In experiments on unstrained Sb2O3 (Pccn), the highest zone-centre phonon is 683 cm⁻¹ (by Raman scattering). GGA-PBEsol predicts that Sb2O3 in Pccn (-1.5% uniaxial strain along [001]) (remark: without LO-TO splitting) has a highest-frequency Γ mode without LO–TO splitting of 656 cm⁻¹.
r2SCAN+D3(BJ) gives C3H5AuFN in P21/m (remark: without LO-TO splitting) a highest-frequency Γ mode without LO–TO splitting of 3156 cm⁻¹.
rVV10 predicts that C<sub>22</sub>H<sub>4</sub>F<sub>8</sub>O<sub>2</sub> in P-1, No. 2 (pressurized to 2 GPa) (remark: without LO-TO splitting) has a highest-frequency Γ mode without LO–TO splitting of 3184 cm⁻¹.
GGA-PBEsol gives Sr<sub>3</sub>Ga<sub>3</sub>Ge<sub>2</sub>TaO<sub>14</sub> in P321, No. 150 (remark: without LO-TO splitting) a highest-frequency Γ mode without LO–TO splitting of 800 cm⁻¹.